Computed values

## LiI (space group P63mc)
HSE06 results
theoretical energy gap: 5.5 eV
observed: LiI (P63mc): optical gap = 6.12 eV (film, exciton spectrum)

## WSi2 (space group P63/mmc), no spin
r2SCAN results
theoretical energy gap: 0.0 eV
observed: WSi2 (hexagonal, P6222): band gap = 0.4 eV (film, from temperature dependence of resistivity, resistivity versus temperature)

## Zn2MnGa2N5 (space group P1)
HSE06 results
theoretical energy gap: 2.2 eV

## FeLi4H6 (space group Im-3m)
HSE06 results
theoretical energy gap: 3.9 eV

## BeBrCl (space group Ima2)
HSE06 results
theoretical energy gap: 6.8 eV

## Na2Ti2TeO8 (space group Pnnm)
r2SCAN+rVV10 results
theoretical energy gap: 3.3 eV

## Tl3Mo2F9 (space group R3m)
r2SCAN+U results
theoretical energy gap: 3.7 eV

## HfSc2CaO6 (space group R3)
HSE06 results
theoretical energy gap: 6.3 eV

## CoNiPr2O6 (space group R-3)
r2SCAN results
remark: 4f levels left out
theoretical energy gap: 0.4 eV

## CoWCl7 (space group P42/mmc)
r2SCAN+rVV10 results
theoretical energy gap: 0.6 eV

## SrAlSiH (space group P3m1)
HSE06 results
theoretical energy gap: 1.1 eV
observed: band gap = 0.63 eV (powder, optical absorption)

## ferrous titanate (FeTiO3) (space group P-31c)
r2SCAN+U results
theoretical energy gap: 1.8 eV